When the (100) surface of CoCu4 [C2/m, monoclinic] (3.6 Å film) is calculated with DFT-PBEsol, the net spin moment is 0.4 μ_B/atom.

When the (100) surface of AsGa3PSb [Imm2, orthorhombic] (8.2 Å film) is calculated with DFT-PBEsol, the ionization potential (IP) is 4.6 eV.

When the (100) surface of Ge2Si [Pmn2_1, orthorhombic] (8.0 Å film, hydrogen-capped) is calculated with PW91, the electron affinity (EA) is 3.2 eV.

We ran DFT-PBEsol on ordered Ge0.5Si0.5O2 [C222_1, orthorhombic] and found that its static relative permittivity is 5.

We ran DFT-r2SCAN on the (100) surface of alpha-KHF2 [I4/mcm] (8.4 Å film) and found that its film thickness measured between the outermost atomic centers is 7.065 Å and its shortest interatomic distance d_min is 1.068 Å.

When an isolated sheet of S3Sb2 [Pnma, orthorhombic] (2 layers) is calculated with HSE06@PBE, the ionization potential (IP) is 5.7 eV.

When a neutral Ge-site vacancy (VGe) in ordered SrCuSi0.5Ge0.5 [Pmm2, orthorhombic] (24-atom cell) is calculated with DFT-PBEsol, the electronic density of states near the Fermi level (within about 0.4 eV) is 0.486 states/eV per atom.

We ran MACE-MPA-0 (machine-learned potential) on the (11-20) surface of Al3NiPt [P3m1, trigonal] (4.1 Å film) and found that its surface formation energy is 1.4 J m⁻².

When a (010)-oriented film of N2OSi2 (about 8 Å thick, with As for the outermost N) is calculated with DFT-PBEsol, the calculated E_g is 0.8 eV.

We ran PET-OMat-S+D3(BJ) (machine-learned potential) on the (110) surface of zinc-blende AsGa (10.2 Å film) and found that its surface formation energy is 0.8 J m⁻². In experiments on it, the surface energy is 0.73 J/m² (single crystal, (110) face, indentation bend fracture).

We ran rVV10 on the (110) surface of InBi [F-43m] (14.2 Å film) (remark: doubtful) and found that its work function is 4.2 eV.

When Al on the Si site (AlSi) (site 2 of 2) in ordered Sn0.2Si0.3Ge0.5 [I-4m2, tetragonal] (1 in 9) is calculated with DFT-PBEsol, the substitution energy is 0.1 eV.

When the (110) surface of Si [Ia-3] (11.8 Å film, hydrogen-capped) is calculated with RPBE, the calculated min. direct gap is 0.190 eV. In the lab, bulk Si (Ia-3) shows a band gap of 0.03 eV (far-infrared transmission).

When the (11-20) surface of As2BeGe [R3m, rhombohedral] (7.7 Å film) is calculated with DFT-PBEsol (remark: doubtful: it includes the strain energy of another functional's geometry), the surface formation energy is 0.9 J m⁻².

We ran DFT-PBEsol on the (11-20) surface of Al2CuN4Si [P-6m2, hexagonal] (7.9 Å film) and found that its electronic density of states near the Fermi level (within about 0.2 eV) is 0.182 states/eV per atom.

When the (11-20) surface of LiCuS [P63/mmc] (7.8 Å film) is calculated with DFT-r2SCAN, the calculated min. direct gap is 2.573 eV.

We ran PBE+D3(BJ) on Cl on the Se site (ClSe) in Se2Ta [P6_3/mmc, hexagonal] (1 in 16) and found that its a is 3.411 Å, its lattice parameter c is 12.70 Å, its mean dopant-site bond length (CN = 3) is 2.590 Å and its lattice volume change on a per-atom basis is -0.455 %.

When the (100) surface of ordered W0.5Mo0.5 [Cmmm, orthorhombic] (4.7 Å film) is calculated with DFT-PBE, the electronic density of states near the Fermi level (within about 0.2 eV) is 1.975 states/eV per atom.

When Co2Rh [Immm, orthorhombic] is calculated with DFT-PBE, the ΔH_f is 0.1 eV per atom.

When Ti substituting for Zr in HfZrN2 [P4/mmm] (1 in 8) is calculated with DFT-PBE, the electronic density of states near the Fermi level (within about 0.4 eV) is 0.323 states/eV per atom.

We ran DFT (LDA) on a sheet of InGaSTe (remark: doubtful) and found that its electron affinity (EA) is 3.8 eV.

When the (11-20) surface of CdInO4Sc [R3m, rhombohedral] (6.8 Å film) is calculated with DFT (LDA), the ionization potential (IP) is 5.9 eV.

When the (11-20) surface of α-GaLiO2 (5.8 Å film) is calculated with WC, the calculated E_g is 2.6 eV. Experimentally, bulk GaLiO2 (orthorhombic, Pna21) has a band gap of 5.6 eV.

We ran DFT-r2SCAN on the (100) surface of α-cristobalite-like CO2 (10.2 Å film) and found that its ionization potential (IP) is 9.7 eV.